Computed values

Q: What does HSE06 give for monoclinic aluminum orthoniobate(010) surface (C2/c) (10.1 Å thick)?
A: The calculated band gap Eg is 4.48 eV.

Q: What does r²SCAN give for trigonal In3Cu2Co2Sb3(11-20) surface (P3m1) (6.2 Å thick)?
A: The calculated band gap Eg is 0.00 eV.

Q: What does mBEEF give for monoclinic Na3Tl2Br5(100) surface (C2/m) (18.9 Å thick)?
A: The calculated band gap Eg is 3.77 eV.

Task: estimate the HSE06 result for the (110) surface of Sr4Mg5La (P4/mmm) (5.7 Å film).
Answer: calculated band gap Eg 0.00 eV

Q: What does mBEEF give for tetragonal PtPd2Al(101) surface (I4/mcm) (6.7 Å thick)?
A: The calculated band gap Eg is 0.00 eV.

Task: estimate the HSE06 result for tetragonal Sc3Zn2In(110) surface (P4/mmm) (11.7 Å thick).
Answer: calculated band gap Eg 0.00 eV

Q: What does LDA give for Ti2RuCoSi2 (Pmn21)?
A: The calculated band gap Eg is 0.00 eV.

Task: estimate the HSE06 result for tetragonal WMo2Ga (P42/mmc).
Answer: calculated band gap Eg 0.00 eV

Q: What does HISS give for hexagonal Mg2NiSi(11-20) surface (P63/mmc) (10.2 Å thick)?
A: The calculated band gap Eg is 0.00 eV.

Q: What does r²SCAN give for cubic Fr2KYBr6(110) surface (Fm-3m) (8.2 Å thick)?
A: The calculated band gap Eg is 4.77 eV.

Task: estimate the GGA-PBEsol result for tetragonal MnFe2Ni(110) surface (P4mm) (5.2 Å thick).
Answer: calculated band gap Eg 0.00 eV

Task: estimate the HSE06 result for monoclinic Hf2Zr2Nb3N7(001) surface (C2/m) (14.0 Å thick).
Answer: calculated band gap Eg 0.00 eV

Task: estimate the HSE06 result for cubic ZrPd2Sn (Fm-3m).
Answer: calculated band gap Eg 0.00 eV

Task: estimate the GGA-PBEsol result for the (010) surface of SrZnO2 (Pnma) (8.3 Å film).
Answer: calculated band gap Eg 1.58 eV
As measured, SrZnO2 (Pnma) has a band gap of 3.95 eV (nanostructure, optical absorption edge).

Task: estimate the GGA-PBEsol result for rhombohedral Ru2Ir2CuAl3(11-20) surface (R-3m) (4.2 Å thick).
Answer: calculated band gap Eg 0.00 eV

Task: estimate the HSE06 result for the (100) surface of NaNiO2 (Pmmn) (4.2 Å film).
Answer: calculated band gap Eg 1.54 eV